1. Rh3Si2, (0001) film, about 10 Å thick: PBEsol density of electronic states g(E) within roughly 0.2 eV on either side of the Fermi level 0.543 states/eV per atom
2. HfSnS4 [P3m1], As substituting for S (site 1 of 4), 1 in 16: HSEsol (remark: doubtful) total spin moment per cell 0.000 μB, maximum local spin moment 0.000 μB
3. Li7Sn2 [Cmmm], substitutional Cd impurity at the Sn site (next to 14 Li), substitution level 1/8: PBE (remark: doubtful: it includes the strain energy of another functional's geometry) energy of substitution 1.4 eV
4. CaAu2Cd, (110)-oriented slab, roughly 7 Å in thickness, outermost Ca sites occupied by In: optB86b-vdW workfunction 4.6 eV
5. ReSSe [P-3m1], isolated sheet, 4-layer: PBE+D3(BJ) calculated electronic band gap 0.0 eV; vs experiment: bulk ReSSe (alloy, P-1): optical gap = 1.39 eV (exciton peak in optical absorption)
6. Ga2Al4PAs5 [P3m1]: HSE06 calculated widest DOS gap near the Fermi level EF 1.941 eV, calculated energy gap between occupied and unoccupied states 1.941 eV
7. MnReS4 [P-1], sheet, 1 layer: vdW-DF-C09 electron affinity (EA) 4.9 eV
8. zircon-type YAsO4 [I4_1/amd]: SevenNet-l3i5 (machine-learned potential) formation enthalpy -2.4 eV atom⁻¹